[PET-OMAD-S (machine-learned potential)] MoRe (space group P3m1): V/N = 15 Å³ per atom
[PBE+D3] indium(II) telluride (InTe) (space group P63/mmc), -2.4% equibiaxial strain in (0001): V/N = 36 Å³ per atom; vs measured: unstrained InTe (Fm-3m): volume 29.22 Å³/atom (diffraction)